Computed values

BiIn$_{4}$P$_{3}$ (P$\bar{4}$3m, cubic) by HSE06 => calculated band gap 0.20 eV
niobium diphosphide (NbP$_{2}$) (C2/m, monoclinic), (001) biaxial strain, ε = +1% by HSEsol => calculated band gap 0.00 eV
germanium ditelluride (GeTe$_{2}$) (Fdd2, orthorhombic), (001) biaxial strain, ε = +3% by r2SCAN => calculated band gap 0.92 eV; vs observed: GeTe2 (cubic): optical gap = 0.7 eV (film, annealed at 200 °C, crystallised, some Te-Te bonds, Tauc plot)
InScLuMg (F$\bar{4}$3m, cubic), lattice fixed to that of MgLaScIn by PBEsol => calculated band gap 0.00 eV
AlCo$_{2}$FeC (P4/mmm, tetragonal), (100) biaxial strain, ε = -1% by HSE06 => calculated band gap 0.00 eV
Na$_{2}$SiSeO$_{6}$ (R3, rhombohedral), (11$\bar{2}$0) biaxial strain, ε = +1.5% by GW (G0W0@r²SCAN) => calculated band gap 5.83 eV
tin(II) bromide (SnBr$_{2}$) (C2/m, monoclinic), at 4 GPa by rVV10 => calculated band gap 1.31 eV; vs observed: SnBr2 (Pnma) at ambient pressure: band gap = 3.4 eV (powder, 300 K, diffuse reflectance)
Rb$_{2}$IBrF$_{2}$ (Cmcm, orthorhombic) by N12 => calculated band gap 1.98 eV
PbZrO$_{4}$ (I$\bar{4}$m2, tetragonal), lattice fixed to that of ZrSnO$_{4}$ by HSE06 => calculated band gap 3.27 eV
MgZnO2 (Pmmn) by r²SCANh => calculated band gap 4.02 eV; vs observed: Mg0.5Zn0.5O (alloy): band gap = 4.5 eV (film)
SrMgNF (R3m, rhombohedral) by HSE06 => calculated band gap 2.39 eV
vanadium nitride (VN) (I4$_{1}$md, tetragonal) by optPBE-vdW (remark: doubtful: the gap is so narrow that the bands may be crossed or inverted) => calculated band gap 0.04 eV; vs observed: VN (NaCl type, Fm-3m): band gap = 0 eV (a metal, no gap)